Computed values

B3LYP run on Pb2MnO4 [P-421c] finished: volume = 16.1 Å³/atom; vs lab value: volume = 14.98 Å³/atom (diffraction)
HSEsol run on SnHf2C MAX phase finished: elastic constant C33 = 269 GPa, elastic constant C44 = 110 GPa, elastic constant C66 = 101 GPa
vdW-DF-cx run on spinel Cr2CdSe4 [#227] finished: isotropic shear modulus = 23.7 GPa, isotropic Young's modulus = 64.1 GPa, isotropic Poisson's ratio = 0.354, elastic constant C11 = 93.0 GPa, elastic constant C12 = 63.5 GPa, elastic constant C13 = 63.5 GPa
HSE06+D3 run on PrRu4P12 [Im-3] finished: lattice constant a = 7.937 Å; vs lab value: a = 8.049 Å (skutterudite)
optB88-vdW run on cubic ScF3 [#221] finished: elastic constant C33 = 246 GPa, elastic constant C44 = 18.4 GPa, elastic constant C66 = 18.4 GPa
DFT (PBE) run on B1 MgS finished: bulk modulus = 74 GPa; vs lab value: bulk modulus = 78.9 GPa
HSE06 hybrid DFT run on dolerophanite (Cu2O5S) finished: energy of formation = -1.09 eV/atom; vs lab value: formation enthalpy = -223.8 kcal/mol (single crystal, 298 K)
optB88-vdW run on orthorhombic CdHgSBr [#65] finished: energy of formation = -0.28 eV/atom
revTPSS run on hexagonal Laves phase Os2Sc finished: lattice constant a = 5.168 Å, lattice constant c = 8.468 Å; vs lab value: a = 5.188, c = 8.505 Å (MgZn2 type (C14))
RPBE run on half-Heusler SnNiTi finished: volume = 18.0 Å³/atom; vs lab value: volume = 17.44 Å³/atom (diffraction)
r2SCAN+D3 run on monoclinic CuBaB2O5 [#5] finished: spin moment of Cu = 0.67 μB
HSE06, corrected for spin-orbit coupling run on OsTe2 [Pa-3] finished: calculated band gap = 0.42 eV
B3LYP run on NaSi3BO8 [P-1] finished: calculated band gap = 7.29 eV
revPBE+D3 run on cotunnite-type SnCl2 finished: lattice constant a = 7.682 Å, lattice constant b = 4.408 Å, lattice constant c = 9.141 Å; vs lab value: a = 7.793, b = 4.43, c = 9.207 Å (diffraction, on the paper's own axes)
LAK run on cubic GaVCo2 [#225] (remark: in its own antiferromagnetic order) finished: net moment = 0.00 μB/atom; vs lab value: saturation moment per atom = 0.487 μB (at 4.2 or 5 K)
rev-vdW-DF2 run on cubic NiYSb [#216] finished: volume = 21.1 Å³/atom; vs lab value: volume = 20.96 Å³/atom (diffraction)